Simulation summary

According to r2SCAN+U, CuSiO3 (P2/m) has a largest atom-resolved magnetic moment of 0.75 Bohr magnetons, a volume magnetization μ_0M of 0.00 T and an E(lowest non-FM order) − E(FM) of -2 meV per magnetic atom. According to the study of a defect (r2SCAN+rVV10, against HSE06's band edges), sulfur-site phosphorus in tetragonal Sn2Y4K2S11 (P4/ncc) has a defect formation energy (DFE) with E_F at the center of the band gap, under defect-favoring growth conditions of 1.98 eV. According to r2SCAN+rVV10, monoclinic Al2Zn12LiCs (Cm) has a volume per atom of 17.5 Å³/atom. According to r2SCAN, triclinic Bi2CuSbO10Te2 (P-1) has a density of 7.20 g/cm³, a signed distance to the hull of all other phases (positive above) of 83 meV per atom and a cohesive energy (E_coh) of 3.90 eV/atom. According to r2SCAN, the (10-14) face of rhombohedral Zn3CdSeS3 (R3m) has a surface energy per unit area of 0.67 J/m^2. At the HSE06 level, Li47TcO23N (Pm) shows a calculated band gap of 1.86 eV. According to a learned potential, on a structure that the potential relaxed and DFT didn't, Mg10Mn3O16 (C2/m) has a volume after relaxation with a machine-learning interatomic potential instead of DFT of 9.90 Å³/atom, an E_f (MLIP energy and geometry, not DFT-relaxed) of -2.748 eV/atom and an energy relative to competing phases from a machine-learning potential, on a geometry optimized with the potential but not with DFT of 18 meV per atom. According to r2SCAN, rhombohedral Ta9C2N7 (R-3m) has a ΔH_f of -1.17 eV/atom. At the r2SCAN level, cubic AlTaCo2 (Fm-3m) (non-spin-polarized) shows a volume per atom of 12.7 Å³/atom. At the r2SCAN level, the (001) face of orthorhombic Ga7Mn5Sc (Imm2) shows a DFT-r2SCAN adsorption energy of atomic hydrogen of -0.50 eV, a DFT-r2SCAN adsorption energy of atomic chlorine of -1.74 eV and a r2SCAN adsorption energy of H relative to that of Cl of 1.24 eV. At the r2SCAN level, BaTa10S4 (P4/mmm) shows a γ (most stable face and termination) of 0.36 J/m^2 and a work function ϕ of the energetically favoured termination of the easiest-to-form crystal face of 3.97 eV. According to HSE06, In4AsP3 (P-43m) has a calculated minimum direct band gap of 1.15 eV and a calculated fundamental gap including spin–orbit effects of 1.09 eV. At the r2SCAN+rVV10 level, monoclinic Ga3InSe5 (C2) shows a density of 5.06 g/cm³, a signed distance to the hull of all other phases (positive above) of 63 meV per atom and a cohesive energy (E_coh) of 3.43 eV/atom. At the HSEsol level, tetragonal IrMg2H5 (P4/nmm) shows a calculated minimum direct band gap of 2.64 eV and a density of 5.76 g/cm³. At the r2SCAN level, trigonal HfSrTeO6 (P312) shows a stabilization energy due to electron self-trapping of 0.52 eV, an electron polaron level depth (E_CBM − ε_pol) of 1.96 eV and a small electron polaron binding energy on a metal or metalloid site of 0.52 eV. At the r2SCAN level, a neutral platinum vacancy in orthorhombic Pt5Co3 (Cmmm) shows a net magnetic moment of the vacancy supercell relative to the pristine supercell of -0.69 Bohr magnetons. According to r2SCAN, MAB phase AlMn2B2 has a rigidity modulus of 140 GPa and a Young's modulus E of 313 GPa. In experiments on it, the shear modulus is 102 GPa (with 9 to 12 vol% of impurity phases, at 300 K, by resonant ultrasound spectroscopy, on a polycrystal) and the Young's modulus is 243 GPa (with 9 to 12 vol% of impurity phases, at 300 K, by resonant ultrasound spectroscopy, on a polycrystal). At the r2SCAN+rVV10 level, triclinic TcHg3Mg8Te12 (P1) shows a rigidity modulus of 12 GPa and a Young's modulus E of 33 GPa. At the r2SCAN+rVV10 level, the (50-2) face of monoclinic Al5LiSb4Te2 (C2) shows a surface energy per unit area of 0.63 J/m^2. According to r2SCAN+rVV10, the (001) surface of GeNb2Te4 (P21/c) has a surface energy per unit area of 0.17 J/m^2. At the derived from HSE06, and from the study of doping limits (r2SCAN+rVV10, against HSE06's band edges) level, rhombohedral GaBePTe (R3m) shows a Fermi energy range ΔE_F between the two doping limits of 1.22 eV. According to r2SCAN, tetragonal Bi2O3 (P42/n) has a ΔH_f of -1.27 eV/atom. Measurements on Bi2O3 (P21/c) find a formation enthalpy of -577 kJ/mol (298 K). At the r2SCAN+rVV10 level, RbCuSiS3 (C2/m) shows a density of 2.96 g/cm³, a signed distance to the hull of all other phases (positive above) of 68 meV per atom and a cohesive energy (E_coh) of 4.05 eV/atom. According to r2SCAN, the (10-11) face of NiAs-type NiTe (non-spin-polarized) has a work function Φ of 4.66 eV. At the r2SCAN level, the (310) face of cubic Rh5Mg8 (Fd-3m) shows a work function Φ of 3.81 eV. At the r2SCAN level, cubic Al6Mg4OS12 (I-43m) shows a volume per atom of 22.6 Å³/atom. According to r2SCAN, CdZnF4 (I41/a) has a volume per atom of 12.4 Å³/atom. According to r2SCAN+rVV10, the (12-1) face of monoclinic Bi2Ba9Te6 (P21/c) (remark: may be polar) has a surface energy per unit area of 0.55 J/m^2. According to r2SCAN, the (10-2) surface of Sr4ON2 (P2/m) has a work function Φ of 1.92 eV. At the r2SCAN level, tetragonal Ba4KGeSe4 (P-42m) shows a density of 4.47 g/cm³, a signed distance to the hull of all other phases (positive above) of 47 meV per atom and a cohesive energy (E_coh) of 4.22 eV/atom. At the HSE06 level, monoclinic SnSrSiO5 (C2/c) shows a ΔH_f of -2.57 eV/atom. At the r2SCAN+rVV10 level, rhombohedral Mo3Se4 (R-3) shows a rigidity modulus of 20 GPa and a Young's modulus E of 53 GPa.